Task: estimate the GGA-PBEsol result for Ta₄CN [P31m].
Answer: density 15.55 g/cm³, mean distance to the nearest neighbour 2.153 Å, lattice constant a 5.318 Å and lattice constant c 9.809 Å

Q: What does LAK give for RuNi2Ga [Fm-3m] (at 12 GPa)?
A: The density of states within about 0.2 eV of the Fermi level is 0.652 states/eV per atom, the mean Fermi velocity is 4.311 10⁵ m/s, the spin polarisation near the Fermi level is -41.66 % and the largest spin moment on one atom is 1.649 μB.

Task: estimate the GGA-PBEsol result for LaYV₂O₆ [Pmn2₁].
Answer: longest distance from V to its first shell of neighbours 2.008 Å

In experiments on ZrC (Fm-3m), the volume is 12.98 Å³/atom (298 K, diffraction).
Task: estimate the WC result for rock-salt ZrC [Fm-3m].
Answer: volume 12.8 Å³/atom

Q: What does WC give for Mn6InSnC2 [P4/mmm]?
A: The density of states within about 0.2 eV of the Fermi level is 0.768 states/eV per atom, the spin polarisation near the Fermi level is -40.58 % and the largest spin moment on one atom is 1.222 μB.

Q: What does GGA-PBEsol give for ordered Sc₀.₇₅In₀.₂₅N [P4/mmm]?
A: The lattice constant a is 3.191 Å, the lattice constant c is 9.089 Å, the density is 5.486 g/cm³ and the mean distance to the nearest neighbour is 2.225 Å.

Q: What does GGA-PBEsol give for Al₂MoO₆ [P-31m]?
A: The density is 4.873 g/cm³, the mean distance to the nearest neighbour is 1.900 Å, the lattice constant a is 4.766 Å, the lattice constant c is 4.260 Å and the mean distance from the Al site to its 6 nearest neighbours is 1.897 Å.

Q: What does GGA-PBE give for Y₃Al₂BN₆ [P3m1]?
A: The density is 4.168 g/cm³, the mean distance to the nearest neighbour is 1.928 Å, the lattice constant a is 3.422 Å, the lattice constant c is 16.32 Å and the mean distance from the Y site to its 4 nearest neighbours is 2.196 Å.